{"compound": "Pd7Ag", "space_group": "Fm-3m", "method": "PBEsol", "lowest zone-center optical phonon frequency (negative if imaginary) [cm-1]": 99.30}
{"compound": "Hf2MoIn", "space_group": "P4/mmm", "system": "at 6 GPa", "method": "SCAN", "average volume per atom [Å³ per atom]": 18.8}
{"compound": "AgAu2Al", "space_group": "P63/mmc", "method": "HISS+SOC", "density of states within about 0.2 eV of the Fermi energy [states/eV per atom]": 0.269}
{"compound": "BaS3", "space_group": "Aea2", "method": "r2SCAN", "remark": "without LO-TO splitting", "top zone-centre optical mode [cm-1]": 477}
{"compound": "Sr2OsO6", "space_group": "P-3", "method": "r2SCAN", "remark": "doubtful", "electron effective mass [mₑ]": 1.06}
{"compound": "Mg4S2SeTe", "space_group": "Amm2", "method": "PBEsol", "harmonic average of the effective mass of holes over crystal directions [mₑ]": 0.499, "G_Hill [GPa]": 15.15, "VRH Young's modulus [GPa]": 41.13, "ν_VRH": 0.358, "longitudinal sound velocity v_l (polycrystalline) [km s⁻¹]": 4.812}
{"compound": "BaSr2Pb3SeS5", "space_group": "Cm", "method": "HSE06", "average distance from S to its 6 nearest neighbors [angstrom]": 3.049, "average distance from Se to its 6 nearest neighbors [angstrom]": 3.111}
{"compound": "LaCu2Ga3", "space_group": "P6/mmm", "method": "PBEsol", "remark": "without LO-TO splitting", "top zone-centre optical mode [cm-1]": 249}
{"compound": "B2NAs", "space_group": "Pmn21", "method": "GFN1-xTB (tight binding)", "average volume per atom [Å³ per atom]": 9.5}
{"compound": "Cs2P2S5O", "space_group": "Imm2", "method": "HSE06", "average volume per atom [Å³ per atom]": 32.4}
{"compound": "Mg5S4Te", "space_group": "I-4m2", "method": "PBEsol", "electron effective mass [mₑ]": 0.26}
{"compound": "Ta3Nb3Cd3Ag", "space_group": "Amm2", "method": "LDA", "remark": "doubtful: it includes the strain energy of another functional's geometry", "heat of formation [eV per atom]": 0.13}
{"compound": "MgHg4Se4Te", "space_group": "I-4m2", "system": "+3.6% biaxial strain in the (001) plane", "method": "r2SCAN", "strain component in the direction normal to (001) [%]": -5.771}
{"compound": "LiRuO3", "space_group": "P21/m", "method": "HSE06", "calculated band gap [eV]": 0.00}
{"compound": "AlInS2", "space_group": "R-3m", "method": "PBEsol", "lowest zone-center optical phonon frequency (negative if imaginary) [cm-1]": 33.05}
{"compound": "YSc3Pt4Sb4", "space_group": "P-43m", "method": "LDA", "heat of formation [eV per atom]": -1.22}
{"compound": "MgRuCuSi", "space_group": "F-43m", "method": "SCAN", "heat of formation [eV per atom]": -0.20}
{"compound": "Mo4CuGa", "space_group": "I422", "system": "on the lattice of Ta4CuGa", "method": "HSE06", "calculated band gap [eV]": 0.00}
{"compound": "CH4", "space_group": "C2/c", "system": "at 8 GPa", "method": "HSE06+BSE", "binding energy of the lowest Q = 0 exciton [eV]": 1.131, "excitation energy of the lowest-lying bright excitonic state [eV]": 8.872, "589 nm refractive index with excitonic contributions included": 1.726}
{"compound": "MgZrAuZn", "space_group": "F-43m", "method": "PET-OMat-S (machine-learned potential)", "heat of formation [eV per atom]": -0.45}
{"compound": "YSeF", "space_group": "P-6m2", "method": "rVV10", "frequency of the highest optical mode at Γ in the computed cell [cm-1]": 351.2}
{"compound": "Hf2Zr2As", "space_group": "P-3m1", "method": "PBEsol", "remark": "without LO-TO splitting", "top zone-centre optical mode [cm-1]": 254}
{"compound": "V6TaMo", "space_group": "P4/mmm", "method": "HSE06", "remark": "doubtful: it includes the strain energy of another functional's geometry", "heat of formation [eV per atom]": -0.01}
{"compound": "α-SnSe", "space_group": "Pnma", "system": "-1.6% uniaxial strain along [100]", "method": "rVV10", "remark": "without LO-TO splitting", "top zone-centre optical mode [cm-1]": 177}
{"compound": "CsNaMoCl6", "space_group": "P312", "system": "-1.2% biaxial strain in the (0001) plane", "method": "TASK", "remark": "doubtful: the run may have ended in a false, metastable or unconverged electronic or spin state", "density of states within about 0.2 eV of the Fermi energy [states/eV per atom]": 0.814, "near-E_F spin polarization [%]": 100, "largest local spin magnetic moment μ_spin [Bohr magnetons]": 1.913}
{"compound": "AgAuO2", "space_group": "Cmcm", "method": "SevenNet-0 (machine-learned potential)", "average volume per atom [Å³ per atom]": 16.4}
{"compound": "Ba2Pd2Si3Ge3", "space_group": "C2", "method": "PBEsol", "density of states within about 0.4 eV of the Fermi energy [states/eV per atom]": 0.344, "G_Hill [GPa]": 47.36, "VRH Young's modulus [GPa]": 120.1, "frequency of the highest optical mode at Γ in the computed cell [cm-1]": 304.7, "ΔE_mix vs. I4mm BaPdSi3 and I4mm BaPdGe3 [meV/atom]": 6.592, "ν_VRH": 0.268}
{"compound": "15R-SiC", "system": "at 10 GPa", "experiment": "SiC (15-layer polytype, R3m) at ambient pressure: a = 3.08, c = 37.7 Å; SiC (15R, R3m) at ambient pressure: density = 3.21 g/cm³", "method": "r2SCAN", "lattice parameter a [angstrom]": 3.037, "unit-cell edge length c [angstrom]": 37.26, "volumetric mass density [g/cm3]": 3.356, "average nearest-neighbor distance [angstrom]": 1.859, "distance from silicon to the closest atom in its first coordination shell [angstrom]": 1.858, "longest center-to-vertex distance in the Si coordination polyhedron [angstrom]": 1.868}
{"compound": "MgZrRhCu", "space_group": "F-43m", "method": "LDA", "C44 [GPa]": 61.23, "ν_VRH": 0.363, "longitudinal sound velocity v_l (polycrystalline) [km s⁻¹]": 5.192, "v_t (polycrystal) [km s⁻¹]": 2.409, "Debye temperature from elastic wave velocities [K]": 323.5}
{"compound": "SrCaAgBi", "space_group": "F-43m", "system": "on the lattice of SrCaAgSb", "method": "HSE06", "calculated band gap [eV]": 0.20}
{"compound": "Ti5Pd", "space_group": "P4/mmm", "method": "vdW-DF-cx", "density of states within about 0.2 eV of the Fermi energy [states/eV per atom]": 1.258}
{"compound": "Pb5S4Te", "space_group": "R-3m", "method": "PET-OMat-S (machine-learned potential)", "average volume per atom [Å³ per atom]": 28.6}